Simulation summary

Compound, Symmetry, Case, Functional, Remark, Computed band gap [eV], experiment
monoclinic MgZnO2, Cm, -, HSE06+D3(BJ)-ATM, -, 3.8, "MgZnO2 (alloy, P63mc): band gap = 4.5 eV (film)"
cubic K2ReBr6, -, under biaxial strain of +1% in the (111) plane, HSE06@PBE, not the ground state, 2.6, -